{"formula": "TiMo3B4", "sg": "Pmm2", "xc": "r2SCAN+SOC", "mean atomic volume [Å³/atom]": 10}
{"formula": "CuSnBi", "sg": "F-43m", "case": "P = 1.5 GPa", "xc": "DFT-r2SCAN", "mean atomic volume [Å³/atom]": 24}
{"formula": "PtCuAgZn", "sg": "P4mm", "xc": "rSCAN", "mean atomic volume [Å³/atom]": 14}
{"formula": "Rb2LiSb", "sg": "F-43m", "xc": "DFT-PBEsol", "mean atomic volume [Å³/atom]": 33}
{"formula": "Sn3GeSi10", "sg": "R3m", "xc": "DFT-PBEsol", "mean atomic volume [Å³/atom]": 23}
{"formula": "ordered In0.5Ga0.5N", "sg": "R3m", "xc": "DFT-r2SCAN", "mean atomic volume [Å³/atom]": 14}
{"formula": "Co2Si", "sg": "P-62m", "lab value": "Co2Si (Pnma): volume = 10.89 Å³/atom (diffraction)", "xc": "AM05", "mean atomic volume [Å³/atom]": 11}
{"formula": "cubic perovskite strontium ferrate(IV)", "sg": "Pm-3m", "xc": "DFT-r2SCAN", "mean atomic volume [Å³/atom]": 11}
{"formula": "Na2CaGeCl6", "sg": "R3", "case": "P = 0.5 GPa", "xc": "DFT-PBEsol", "mean atomic volume [Å³/atom]": 25}
{"formula": "ScHfMo4", "sg": "F-43m", "case": "at 2.5 GPa", "xc": "PET-OMat-S (machine-learned potential)", "mean atomic volume [Å³/atom]": 18}
{"formula": "Ag2HgSnSTe3", "sg": "Cm", "case": "P = 6 GPa", "xc": "DFT-HSE06", "mean atomic volume [Å³/atom]": 28}
{"formula": "D022 NbAl3", "sg": "I4/mmm", "xc": "rev-vdW-DF2", "mean atomic volume [Å³/atom]": 16}
{"formula": "Al3PSb2", "sg": "P3m1", "xc": "DFT (LDA)", "mean atomic volume [Å³/atom]": 25}
{"formula": "B2 PdAl", "sg": "Pm-3m", "xc": "DFT-r2SCAN", "mean atomic volume [Å³/atom]": 14}
{"formula": "Cu2CdSiS2Se2", "sg": "Fmm2", "xc": "DFT-r2SCAN", "mean atomic volume [Å³/atom]": 21}
{"formula": "V2AuC", "sg": "R3m", "xc": "r2SCAN+SOC", "mean atomic volume [Å³/atom]": 12}
{"formula": "BeCd2Te3", "sg": "Cmc21", "xc": "DFT-r2SCAN", "mean atomic volume [Å³/atom]": 30}
{"formula": "rhombohedral Al4C3", "sg": "R-3m", "case": "+3% uniaxial strain along [11-20]", "lab value": "unstrained Al4C3 (R-3m): volume = 11.42 Å³/atom (diffraction)", "xc": "PET-MAD-S 1.6 (machine-learned potential)", "mean atomic volume [Å³/atom]": 12}
{"formula": "Hf4Mn", "sg": "I4/m", "xc": "PET-OMat-S (machine-learned potential)", "mean atomic volume [Å³/atom]": 20}
{"formula": "CdAlPS", "sg": "R3m", "xc": "DFT-r2SCAN", "mean atomic volume [Å³/atom]": 22}
{"formula": "SnGe3C2", "sg": "Cm", "case": "at 2 GPa", "xc": "DFT (LDA)", "mean atomic volume [Å³/atom]": 15}
{"formula": "Al4NiZn3", "sg": "P4/mmm", "xc": "BEEF-vdW", "mean atomic volume [Å³/atom]": 15}
{"formula": "KNa2Au3SbP", "sg": "R3m", "case": "-1.6% biaxial strain in the (0001) plane", "xc": "DFT-HSE06", "mean atomic volume [Å³/atom]": 25}
{"formula": "TaWRu4Rh2", "sg": "C2/m", "xc": "DFT-HSE06", "mean atomic volume [Å³/atom]": 14}
{"formula": "MgHg2WN4", "sg": "I-42m", "xc": "DFT-PBEsol", "mean atomic volume [Å³/atom]": 15}
{"formula": "Hf2AlC", "sg": "R-3m", "xc": "DFT-HSE06", "mean atomic volume [Å³/atom]": 17}
{"formula": "LaCeIr2Ga6", "sg": "Amm2", "xc": "MACE-MPA-0 (machine-learned potential)", "mean atomic volume [Å³/atom]": 20}
{"formula": "TiSTe", "sg": "P-3m1", "case": "-1.5% (0001) biaxial strain", "xc": "rVV10", "mean atomic volume [Å³/atom]": 23}
{"formula": "La2Co3Ge", "sg": "R-3m", "xc": "DFT-HSE06", "mean atomic volume [Å³/atom]": 17}
{"formula": "L21 YPd2Sn", "lab value": "volume = 18.81 Å³/atom (diffraction)", "xc": "DFT-HSE06", "mean atomic volume [Å³/atom]": 19}
{"formula": "pyrite-type SiO2", "sg": "Pa-3", "case": "at 1.5 GPa", "lab value": "SiO2 (P3121) at ambient pressure: volume = 12.58 Å³/atom (diffraction)", "xc": "PET-OMAD-S (machine-learned potential)", "mean atomic volume [Å³/atom]": 7}
{"formula": "tetragonal dicopper sulfide", "lab value": "volume = 15.02 Å³/atom (diffraction)", "xc": "DFT-HSE06", "mean atomic volume [Å³/atom]": 15}